{"formula": "InAl7N5P3", "sg": "Pm, monoclinic", "xc": "evGW0@r2SCAN", "calculated band-gap energy [eV]": 1.6}
{"formula": "Hf3Mn2In", "sg": "Cmmm, orthorhombic", "case": "in the Hf3Ti2In lattice", "xc": "MACE-MPA-0 (machine-learned potential)", "remark": "without LO-TO splitting", "top zone-centre optical mode [1/cm]": 149}
{"formula": "CaI2", "sg": "P4_2/mnm, tetragonal", "xc": "PET-MAD-S 1.6 (machine-learned potential)", "mean atomic volume [Å³/atom]": 43}
{"formula": "Ba2AuP", "sg": "R-3m, rhombohedral", "xc": "DFT (PBEsol)", "mean atomic volume [Å³/atom]": 35}
{"formula": "YPd2Al", "sg": "P6_3/mmc, hexagonal", "xc": "HSE06 hybrid DFT", "remark": "without LO-TO splitting", "top zone-centre optical mode [1/cm]": 281}
{"formula": "V2Ta3", "sg": "R-3m, rhombohedral", "case": "in the V2Mo3 lattice", "xc": "LDA+SOC", "DOS within ~0.2 eV of EF [states/eV per atom]": 1.302}
{"formula": "BaCu", "sg": "P63/mmc", "xc": "PET-OMAD-S (machine-learned potential)", "mean atomic volume [Å³/atom]": 34}
{"formula": "RbK2ReO4", "sg": "I-4, tetragonal", "case": "ε_biax = +1.6% in the (001) plane, all other strains zero", "xc": "LC-ωPBE", "calculated Eg^dir [eV]": 9.203, "elastic strain energy [meV per atom]": 3.002, "avg. in-plane stress (+ = tension) [GPa]": 1.461}
{"formula": "PtPdTe3S", "sg": "P3m1, trigonal", "xc": "r2SCAN+D3(BJ)", "mean atomic volume [Å³/atom]": 23}
{"formula": "ordered Cd0.25Zn0.75O", "sg": "P-4m2, tetragonal", "case": "+1% uniaxial deformation along [001], cell otherwise fixed", "xc": "HLE17", "calculated band-gap energy [eV]": 1.7, "experiment": "Cd0.25Zn0.75O (alloy, P63mc): band gap 2.46 eV (film, near-band-edge luminescence)"}
{"formula": "CuAg", "sg": "Fd-3m, cubic", "case": "in the PdAg lattice", "xc": "DFT-LDA", "remark": "doubtful", "DOS within ~0.2 eV of EF [states/eV per atom]": 0.311}
{"formula": "Rb3AuI2", "sg": "Immm", "xc": "DFT (PBEsol)", "shear sound speed (polycrystalline) [km s⁻¹]": 1.103, "Debye temperature ΘD from the average sound velocity [K]": 102.3}
{"formula": "chalcopyrite CuGaTe2", "sg": "I-42d", "case": "+1% uniaxial strain along [100]", "xc": "PET-OMat-S (machine-learned potential)", "elastic strain energy [meV per atom]": 0.369, "tension-positive uniaxial stress [GPa]": 0.420}
{"formula": "Na2CdBr4", "sg": "Cmmm, orthorhombic", "xc": "r2SCAN+D4", "remark": "doubtful", "hole eff. mass (directional harmonic avg.) [mₑ]": 2.138}
{"formula": "BaNiO3", "sg": "P6_3mc, hexagonal", "case": "+2.4% uniaxial deformation along [1-100], cell otherwise fixed", "xc": "MVS", "remark": "doubtful: the cells may differ in a second way, such as a distortion that only some of them made, so their differences needn't come from the stated change", "calculated band-gap energy [eV]": 1.2}
{"formula": "Zr4CuAg", "sg": "P4/mmm, tetragonal", "case": "in the Zr4AuAg lattice", "xc": "DFT (PBEsol)", "DOS within ~0.2 eV of EF [states/eV per atom]": 0.713, "intraband plasma frequency ωp (isotropic average) [eV]": 3.163, "Drude plasma frequency for light polarized in the basal plane [eV]": 3.272, "unscreened plasma frequency along c [eV]": 2.935, "direction-averaged ρλ [10⁻¹⁶ Ω m²]": 18.53, "ρ0λ within the basal plane [10⁻¹⁶ Ω m²]": 16.23}
{"formula": "W", "case": "+1% uniaxial deformation along [111], cell otherwise fixed", "xc": "r2SCAN meta-GGA", "average nearest-neighbor distance [Å]": 2.747, "shortest bond length from W to its first coordination sphere [Å]": 2.747, "longest W–neighbour distance in the first coordination sphere [Å]": 2.771}
{"formula": "BaCdAl2Si", "sg": "Imm2, orthorhombic", "xc": "HSE06 hybrid DFT", "remark": "doubtful: it includes the strain energy of another functional's geometry", "enthalpy of formation [eV atom⁻¹]": -0.3}
{"formula": "Mn3Co4Pb", "sg": "I4/mmm", "xc": "PET-OMat-S (machine-learned potential)", "isotropic shear modulus μ (Hill approximation) [GPa]": 78.61, "Young's modulus E in the Hill approximation [GPa]": 204.1, "C11 [GPa]": 284.1, "C12 [GPa]": 80.77, "C13 [GPa]": 135.0, "C33 [GPa]": 246.4}
{"formula": "Nb2C", "sg": "P-3m1, trigonal", "xc": "DFT (PBEsol)", "DOS within ~0.2 eV of EF [states/eV per atom]": 0.496, "⟨vF⟩ [10⁵ m/s]": 2.941}
{"formula": "Rb2AcYSe4", "sg": "P2/m, monoclinic", "xc": "DFT (PBEsol)", "remark": "doubtful", "average electron effective mass [mₑ]": 0.52}
{"formula": "Hg3ZnSTe3", "sg": "R3m", "xc": "mBJ", "average electron effective mass [mₑ]": 0.07}
{"formula": "ordered Ge0.625Si0.375", "sg": "P-4m2, tetragonal", "xc": "DFT (PBEsol)", "remark": "without LO-TO splitting", "top zone-centre optical mode [1/cm]": 464}
{"formula": "Ca3Zn3BiSb2H3", "sg": "R3", "xc": "r2SCAN meta-GGA", "a-axis lattice constant [Å]": 7.554, "c lattice constant [Å]": 14.56, "D_calc [g/cc]": 5.345, "average nearest-neighbor distance [Å]": 2.120}
{"formula": "Ta2NbMoP4", "sg": "P3m1", "xc": "DFT (PBEsol)", "B0 [GPa]": 216}
{"formula": "LiTiPtAl", "sg": "F-43m, cubic", "case": "in the LiTiPtGa lattice", "xc": "r2SCAN meta-GGA", "average nearest-neighbor distance [Å]": 2.640, "⟨dNN⟩ (Al site, 8-fold coordination) [Å]": 2.640}
{"formula": "BaIrCoB2", "sg": "I-4m2, tetragonal", "xc": "BEEF-vdW", "mean atomic volume [Å³/atom]": 17}
{"formula": "YV2Ge2", "sg": "I4/mmm, tetragonal", "xc": "DFT-LDA", "DOS within ~0.2 eV of EF [states/eV per atom]": 0.387}
{"formula": "RhAgCu4", "sg": "P4/mmm, tetragonal", "xc": "HSE06 hybrid DFT", "mean atomic volume [Å³/atom]": 13}
{"formula": "ZrPt6Si4", "sg": "P-6m2, hexagonal", "xc": "HSE06 hybrid DFT", "remark": "without LO-TO splitting", "top zone-centre optical mode [1/cm]": 457}
{"formula": "CoRh2Ni", "sg": "I-4m2, tetragonal", "xc": "SevenNet-l3i5 (machine-learned potential)", "wavenumber of the lowest-lying optical phonon at the Brillouin zone centre (negative if imaginary) [1/cm]": 122.1}
{"formula": "ZnPd5As", "sg": "P4/mmm, tetragonal", "xc": "HSE06 hybrid DFT", "B0 [GPa]": 159}